{"formula": "Li₂ZnAl₂S₅", "sg": "P2₁", "xc": "r2SCANh", "volume per atom [Å3/atom]": 19.8}
{"formula": "NaEuCl₃", "sg": "R3c", "xc": "r2SCAN+rVV10", "volume per atom [Å3/atom]": 27.5}
{"formula": "Li₂SrPbO₄", "sg": "I-42m", "xc": "r2SCAN", "volume per atom [Å3/atom]": 13.2}
{"formula": "CsCo₂F₇", "sg": "P4/mmm", "xc": "r2SCAN+U", "volume per atom [Å3/atom]": 15.3}
{"formula": "Ag₂BiTeI₃", "sg": "Pm", "xc": "r2SCAN+D4", "volume per atom [Å3/atom]": 37.0}
{"formula": "MnWO3F3", "sg": "P1", "xc": "r2SCAN+U", "volume per atom [Å3/atom]": 13.0}
{"formula": "Li3TaO4", "sg": "Pmn21", "xc": "r2SCAN", "volume per atom [Å3/atom]": 11.2, "expt.": "Li3TaO4 (C2/c): volume 9.39 Å³/atom (diffraction)"}
{"formula": "Cs₂SiTe₃", "sg": "C2/m", "xc": "PBE", "volume per atom [Å3/atom]": 49.8}
{"formula": "K5AuP2", "sg": "P63/mmc", "xc": "r2SCAN+rVV10", "volume per atom [Å3/atom]": 31.6, "expt.": "volume 32.18 Å³/atom (diffraction)"}
{"formula": "C₂N₂S₂", "sg": "P2₁2₁2", "xc": "r2SCAN+D4", "volume per atom [Å3/atom]": 20.4}
{"formula": "Cs₂HgPdF₆", "sg": "I4/mmm", "case": "nonmagnetic calculation", "xc": "r2SCAN", "volume per atom [Å3/atom]": 19.4}
{"formula": "Lu₂Mn₃RuSi₄", "sg": "C2/m", "xc": "r2SCAN", "volume per atom [Å3/atom]": 16.0}
{"formula": "Pd₂Cu₅Sn", "sg": "P4/mmm", "xc": "r2SCAN", "volume per atom [Å3/atom]": 13.6}
{"formula": "Li2CaH4", "sg": "Cmcm", "xc": "r2SCAN", "volume per atom [Å3/atom]": 10.3}
{"formula": "HfB₁₂", "sg": "Fm-3m", "xc": "r2SCAN", "volume per atom [Å3/atom]": 7.7}
{"formula": "MgNb₂O₄", "sg": "Pnnm", "xc": "r2SCAN", "volume per atom [Å3/atom]": 11.2}
{"formula": "FeCo₂Ir₅", "sg": "Immm", "xc": "r2SCAN", "volume per atom [Å3/atom]": 13.3}
{"formula": "Ca₃As₄", "sg": "P2₁/c", "xc": "r2SCAN", "volume per atom [Å3/atom]": 24.7}
{"formula": "ThMg₄As₄", "sg": "P-3m1", "xc": "r2SCAN+rVV10", "volume per atom [Å3/atom]": 25.3}
{"formula": "NdSmLu₂O₆", "sg": "P2₁/m", "xc": "PBE", "volume per atom [Å3/atom]": 14.4}
{"formula": "ScVH4", "sg": "P63/mmc", "xc": "r2SCAN", "volume per atom [Å3/atom]": 7.8}
{"formula": "ordered ZrI₁.₅Br₁.₅", "sg": "P-62m", "case": "nonmagnetic calculation", "xc": "HSEsol", "volume per atom [Å3/atom]": 37.9}
{"formula": "post-perovskite CaRhO₃", "xc": "r2SCAN", "volume per atom [Å3/atom]": 11.1}
{"formula": "Fe2SiP", "sg": "Pmn21", "xc": "r2SCAN", "volume per atom [Å3/atom]": 11.6}
{"formula": "Li₆FeCl₈ Suzuki phase", "xc": "r2SCAN+U", "volume per atom [Å3/atom]": 18.0}
{"formula": "ordered Hg₀.₇₅Cd₀.₂₅O", "sg": "C2/m", "xc": "r2SCAN+rVV10", "volume per atom [Å3/atom]": 15.7}
{"formula": "K₂IrF₆", "sg": "P-3m1", "xc": "PBE", "volume per atom [Å3/atom]": 16.0, "expt.": "volume 15.00 Å³/atom (diffraction)"}
{"formula": "YScSe3", "sg": "Fddd", "xc": "r2SCAN+rVV10", "volume per atom [Å3/atom]": 26.4}
{"formula": "ZrCdAl₂", "sg": "P4/mmm", "xc": "r2SCAN", "volume per atom [Å3/atom]": 18.3}
{"formula": "Eu2BeH6", "sg": "C2", "xc": "r2SCAN", "volume per atom [Å3/atom]": 12.5}
{"formula": "TaSe2", "sg": "Pnnm", "xc": "PBE", "volume per atom [Å3/atom]": 21.5, "expt.": "TaSe2 (P63/mmc): volume 21.67 Å³/atom (diffraction)"}
{"formula": "(SCl₂)(POCl₃)", "sg": "P-1", "xc": "r2SCAN+D4", "volume per atom [Å3/atom]": 25.7}